Simulation summary

β-tridymite silica, -0.8% uniaxial strain along [0001] / Vashishta (force field) / average volume per atom: 17.1 Å^3/atom [measured: unstrained SiO2 (P63/mmc): volume 15.23 Å³/atom (diffraction)]
ordered Sc0.8Al0.2N [I4/mmm] / DFT (PBE) / average volume per atom: 11.0 Å^3/atom
Co2Rh [I4/mcm] / DFT (PBEsol) / average volume per atom: 12.7 Å^3/atom
WCoNi2Si8 [P2/m] / DFT (PBEsol) / electronic DOS in a window of about ±0.4 eV centered on the Fermi energy: 0.429 states/eV per atom
ordered CdAl1.5Ga0.5S4 [C2] / revPBE / computed direct band gap: 2.788 eV
ordered Mg0.5Cd0.5S0.5Te0.5 [R3m] / DFT (PBE) / minimum optical phonon frequency ω_min at the Γ point (imaginary modes negative): 53.12 cm^-1
1T-HfSe2 [P-3m1] / PBE+D3(BJ) / average volume per atom: 24.3 Å^3/atom
Si2N2O (disilicon dinitride oxide) [Cmc21], -3% biaxial strain in the (001) plane / DFT (PBEsol) / minimum optical phonon frequency ω_min at the Γ point (imaginary modes negative): 200.9 cm^-1 / ⟨ε∞⟩: 3.461 / static refractive index n(0) averaged over directions: 1.861 [measured: unstrained Si2N2O (sinoite, Cmc21): refractive index 1.85 (at 589 nm, greatest principal value)]
Cd4HgSe5 [Cm] / MACE-MPA-0+D3(BJ) (machine-learned potential) / E_f: -0.50 eV per atom
HfO9Sr3TiZr [Amm2], at 5 GPa / DFT-LDA / hole effective mass (harmonic mean over directions): 1.324 m_e
AgCo [R-3m] / DFT (PBE) / a-axis length: 2.713 Å / lattice constant c: 13.73 Å / density ρ: 9.492 g/cc / mean distance to the closest neighbouring atom: 2.713 Å
ordered Mg0.25Zn0.75Se [Pmm2] / DFT (PBE) / bulk modulus: 54 GPa
Sn3GeO8 [Cmmm] / DFT (PBEsol) / total energy with respect to the Immm-ordered phase: -4.943 meV atom⁻¹
TiSiO4 (titanium orthosilicate) [F-43m] / DFT (PBEsol) (remark: without LO-TO splitting) / highest Γ-point phonon frequency: 1071 cm^-1
ordered LiCa0.5Sr0.5H3 [P4/mmm] / PET-OMat-S (machine-learned potential) / average volume per atom: 10.3 Å^3/atom
CN2TaW2 [P-6m2] / DFT (PBE) / E_f: -0.54 eV per atom
ordered Sn0.2Si0.8C [I-4m2], +5.4% shear strain between [100] and [001] / DFT (PBE) (remark: doubtful) / hole effective mass (harmonic mean over directions): 0.700 m_e
Ni2RuSi6 [P-3m1] / r2SCAN meta-GGA / average volume per atom: 13.6 Å^3/atom
MoSSe, two-dimensional structure, +1% biaxial strain in its plane / Stillinger-Weber (force field) (remark: without LO-TO splitting) / highest Γ-point phonon frequency: 480 cm^-1
LuAl3O6 [R3], +1.6% uniaxial strain along [1-100], other dimensions held / DFT (PBE) / computed direct band gap: 4.769 eV
ScGe2SbS5, sheet, +2% biaxial strain in its plane / DFT (PBE) (remark: doubtful) / ionization potential (IP): 6.54 eV
Ru7B3 [P63mc], +2% biaxial strain in the (10-10) plane / DFT (PBEsol) / average volume per atom: 11.4 Å^3/atom [measured: unstrained Ru7B3 (P63mc): volume 11.37 Å³/atom (diffraction)]
ordered Sn0.75Ge0.25O [Cm] / DFT-LDA / E_f: -1.22 eV per atom
ordered AlTe0.5S0.5 [Fmmm], at 1 GPa / r2SCAN meta-GGA / largest S–ligand distance in the first coordination shell: 2.249 Å / volumetric strain: -3.652 %